Cu6Ni2Pt3Co in Pmm2, -1.2% biaxial strain in the (100) plane by DFT-PBEsol -> a-axis lattice constant 2.659 Å, length of lattice vector b 12.56 Å, c-axis length 4.331 Å, crystallographic density Dx 13.12 g/cc, average nearest-neighbor distance 2.516 Å, shortest Ni nearest-neighbour distance 2.515 Å
Co2RhNiP2 in P-62m by vdW-DF-cx -> net spin moment 0.10 μB/atom
Hf2ZrGeO8 in P2/m, -1.5% biaxial strain in the (001) plane, other dimensions held by DFT (r2SCAN) -> hole effective mass mh* harmonically averaged over directions 1.893 m0, total energy per atom referenced to zero strain 9.604 meV atom⁻¹, avg. in-plane stress (+ = tension) -8.466 GPa
rock-salt HfN by DFT (r2SCAN) -> cell volume per atom 11.5 Å³/atom [experiment: volume = 11.53 Å³/atom (diffraction)]
Pb3SeTe2 in P-6m2 by rev-vdW-DF2 -> elastic stiffness coefficient c33 75.12 GPa, elastic stiffness coefficient c44 24.65 GPa
PtSe2, ultrathin sheet, on the lattice of PtS2 by DFT (r2SCAN) -> calculated smallest valence-to-conduction band gap at the same k-point 1.531 eV
BiIn2GaSe6 in R3, +1.8% shear strain between [11-20] and [0001] by DFT-PBE (remark: doubtful: the k-points may have missed a band edge, or a crossing of bands) -> hole effective mass mh* harmonically averaged over directions 0.565 m0
Ga3Ni12Hf in P4/mmm by DFT (LDA) -> cell volume per atom 11.0 Å³/atom
Hf2MoWFe8 in P3m1 by DFT (r2SCAN) -> electronic DOS in a window of about ±0.4 eV centered on the Fermi energy 0.922 states/eV per atom, electron spin polarization in an energy window around EF 25.52 %, maximum local spin moment 2.466 μ_B
InAg3Se2 in Pmmm by DFT (r2SCAN) (remark: doubtful: the k-mesh, or the interpolation on it, may be too coarse) -> electronic DOS in a window of about ±0.2 eV centered on the Fermi energy 0.370 states/eV per atom
TaScO4 in I-4m2 by GW (G0W0 from PBE) -> calculated smallest valence-to-conduction band gap at the same k-point 4.503 eV
Sn2CuAgNi4 in R-3m, +1.6% biaxial strain in the (0001) plane by DFT (r2SCAN) -> electronic DOS in a window of about ±0.2 eV centered on the Fermi energy 0.519 states/eV per atom, total energy per atom referenced to zero strain 6.238 meV atom⁻¹, avg. in-plane stress (+ = tension) 4.523 GPa
Mn4Te3Se in R-3m by DFT-PBEsol -> net spin moment 0.00 μB/atom
GaIn3Te2Se2, ultrathin sheet by SCAN (remark: doubtful) -> EA 4.27 eV
WTiN2 in P-6m2, P-6m2 order with 25% unlike pairs by PET-MAD-S 1.6 (machine-learned potential) -> cell volume per atom 9.8 Å³/atom
Mg2CdZnO4 in P4/mmm, -2% biaxial strain in the (110) plane by DFT-PBEsol -> perpendicular strain ε⊥ along the (110) normal 1.625 %
Al10CoMo in R-3 by LAK -> electronic DOS in a window of about ±0.4 eV centered on the Fermi energy 0.428 states/eV per atom
RuV3CN3 in P3m1 by DFT-PBE -> electronic DOS in a window of about ±0.2 eV centered on the Fermi energy 0.563 states/eV per atom
ZrOS in F-43m, on the lattice of CeOS by hybrid DFT (HSE06) -> calculated smallest valence-to-conduction band gap at the same k-point 2.337 eV
monoclinic GaInO3 by DFT-PBE -> enthalpy of formation -1.57 eV/atom
Ga2Zn4O7 in P63/mmc, +0.75% uniaxial strain along [11-20] by DFT-PBEsol -> total energy per atom referenced to zero strain 0.228 meV atom⁻¹, tension-positive uniaxial stress 0.933 GPa
Zn3CdO4 in Cm, +2% uniaxial strain along [100], other dimensions held by RPBE -> CBM effective mass 0.09 m0
marcasite FeS2 in Pnnm, +2% biaxial strain in the (001) plane by DFT (LDA) -> min. optical phonon freq. at Γ (imag. as negative) 208.1 cm^-1
VFeBa2O6 in Pmm2 by DFT (r2SCAN) (remark: doubtful: it includes the strain energy of another functional's geometry) -> enthalpy of formation -2.64 eV/atom